Calculated properties

When Na2FeAlO4 in Pc is calculated with DFT (PBE), the enthalpy of formation is -1.98 eV atom⁻¹.
When MgPd5P in P4/mmm is calculated with r2SCAN meta-GGA, the enthalpy of formation is -0.61 eV atom⁻¹.
We ran r2SCAN meta-GGA on tetragonal KCo$_2$Se$_2$ in I4/mmm, tetragonal and found that its enthalpy of formation is -0.46 eV atom⁻¹.
We ran r2SCAN+rVV10 on hexagonal U$_3$VSb$_5$ in P6$_3$/mcm, hexagonal and found that its enthalpy of formation is -0.58 eV atom⁻¹.
When CO$_2$-V is calculated with DFT (PBE), the enthalpy of formation is -0.86 eV atom⁻¹.
When Hg2Cd3O5 in Cmcm is calculated with r2SCAN meta-GGA, the enthalpy of formation is -0.91 eV atom⁻¹.
When rhombohedral Hf$_2$Nb$_2$N$_3$ in R$\bar{3}$m, rhombohedral is calculated with r2SCAN meta-GGA, the enthalpy of formation is -1.46 eV atom⁻¹.
When tetragonal CeMnGe in P4/nmm, tetragonal is calculated with DFT (PBE), the enthalpy of formation is -0.42 eV atom⁻¹.
We ran r2SCAN+U on triclinic BeFe(BF$_4$)F$_3$ in P1, triclinic and found that its enthalpy of formation is -3.01 eV atom⁻¹.
We ran r2SCANh on kyawthuite (BiSbO$_4$) and found that its enthalpy of formation is -1.50 eV atom⁻¹.
When triclinic Ba$_6$Pa$_2$O$_{11}$ in P1, triclinic (spin polarisation off) is calculated with r2SCAN meta-GGA, the enthalpy of formation is -3.28 eV atom⁻¹.
We ran r2SCAN0 on trigonal NaYF$_4$ in P3, trigonal and found that its enthalpy of formation is -4.11 eV atom⁻¹. Measurements on NaYF4 (alloy, P-6) find a formation enthalpy of -2311 kJ/mol (298 K, oxide melt solution calorimetry).
When CaEuN in R3m is calculated with r2SCAN+rVV10, the enthalpy of formation is -0.94 eV atom⁻¹.
We ran r2SCAN+U on hexagonal Li$_2$Co$_3$NbO$_8$ in P6$_3$mc, hexagonal and found that its enthalpy of formation is -1.92 eV atom⁻¹.
We ran DFT (PBE) on HoAu3 in I4/mmm and found that its enthalpy of formation is -0.69 eV atom⁻¹.
We ran r2SCAN meta-GGA on TiAuIn in P-62m and found that its enthalpy of formation is -0.31 eV atom⁻¹.
We ran DFT (PBE) on hexagonal MnCuAs in P$\bar{6}$2m, hexagonal and found that its enthalpy of formation is -0.01 eV atom⁻¹.
We ran r2SCAN meta-GGA on Ba2EuTaO6 in Fm-3m, #225 and found that its enthalpy of formation is -3.26 eV atom⁻¹.
When PdTa2O6 in P42/mnm is calculated with r2SCAN meta-GGA, the enthalpy of formation is -2.45 eV atom⁻¹.
We ran r2SCAN+rVV10 on CaSi5P5F2 in P-3m1 and found that its enthalpy of formation is -1.09 eV atom⁻¹.
We ran r2SCAN meta-GGA on hexagonal LuAgTl in P$\bar{6}$2m, hexagonal and found that its enthalpy of formation is -0.27 eV atom⁻¹.
When orthorhombic NiP$_2$ in Pnma, orthorhombic is calculated with r2SCAN meta-GGA, the enthalpy of formation is -0.38 eV atom⁻¹. When NiP2 (C2/c) is measured, the formation enthalpy is -129.3 kJ/mol (298 K, relative to white phosphorus).
We ran r2SCAN meta-GGA on VCo2Zn in Fm-3m and found that its enthalpy of formation is -0.15 eV atom⁻¹.
We ran r2SCAN meta-GGA on triclinic Mg$_2$AlSi$_2$N$_5$ in P1, triclinic and found that its enthalpy of formation is -1.39 eV atom⁻¹.